We ran PBE+D3(BJ) on 1T-tin disulfide and found that its length of lattice vector a is 3.671 angstrom, its cell parameter along the c axis is 5.797 angstrom, its mass per unit volume is 4.486 g cm⁻³, its mean nearest-neighbour distance is 2.585 angstrom, its shortest Sn–neighbor distance in the first coordination shell is 2.585 angstrom and its distance from tin to the furthest atom in its first coordination sphere is 2.585 angstrom. As measured, it has a = 3.64, c = 5.87 Å (trigonal) and a density of 4.5 g/cm³ (hexagonal).
When Si5CGe4 (space group #160) is calculated with PBEsol, the length of lattice vector a is 3.765 angstrom, the cell parameter along the c axis is 46.38 angstrom, the mass per unit volume is 3.876 g cm⁻³, the mean nearest-neighbour distance is 2.243 angstrom, the shortest Ge–neighbor distance in the first coordination shell is 2.339 angstrom and the distance from germanium to the furthest atom in its first coordination sphere is 2.388 angstrom.
When delta-Ni3Ta is calculated with PBE, the length of lattice vector a is 4.250 angstrom, the cell parameter along the b axis is 5.115 angstrom, the cell parameter along the c axis is 4.553 angstrom, the mass per unit volume is 11.98 g cm⁻³, the mean nearest-neighbour distance is 2.536 angstrom and the shortest Ta–neighbor distance in the first coordination shell is 2.561 angstrom. Experimentally, it has a = 4.25, b = 5.114, c = 4.542 Å (diffraction, on the paper's own axes).
We ran PBEsol on LaLuAl2O6 (space group R32) and found that its length of lattice vector a is 5.297 angstrom, its cell parameter along the c axis is 12.82 angstrom, its mass per unit volume is 7.416 g cm⁻³, its mean nearest-neighbour distance is 1.976 angstrom, its shortest Lu–neighbor distance in the first coordination shell is 2.226 angstrom and its distance from lutetium to the furthest atom in its first coordination sphere is 2.226 angstrom.
We ran PBEsol on Mg2AsBr (space group #166) (pressure: 10 GPa) and found that its length of lattice vector a is 4.679 angstrom, its cell parameter along the c axis is 11.37 angstrom, its mass per unit volume is 4.700 g cm⁻³, its mean nearest-neighbour distance is 2.842 angstrom and its average Br-site bond length (2 nearest neighbors) is 2.844 angstrom.
We ran PBEsol on PtInSn (space group Pmmn) and found that its length of lattice vector a is 4.533 angstrom, its cell parameter along the b axis is 4.541 angstrom, its cell parameter along the c axis is 12.75 angstrom, its mass per unit volume is 10.84 g cm⁻³ and its mean nearest-neighbour distance is 2.754 angstrom.
We ran LDA on ordered Si0.5Ge0.5 (space group #156) (ε_[1-100] = +0.5%, uniaxial) and found that its length of lattice vector a is 3.889 angstrom, its cell parameter along the c axis is 19.20 angstrom, its mass per unit volume is 4.002 g cm⁻³, its mean nearest-neighbour distance is 2.375 angstrom, its shortest Ge–neighbor distance in the first coordination shell is 2.378 angstrom and its distance from germanium to the furthest atom in its first coordination sphere is 2.445 angstrom.
We ran r²SCAN on WZrHfC (space group #187) and found that its length of lattice vector a is 3.126 angstrom, its cell parameter along the c axis is 15.47 angstrom, its mass per unit volume is 11.81 g cm⁻³, its mean nearest-neighbour distance is 2.412 angstrom, its shortest Zr–neighbor distance in the first coordination shell is 3.090 angstrom and its distance from zirconium to the furthest atom in its first coordination sphere is 3.268 angstrom.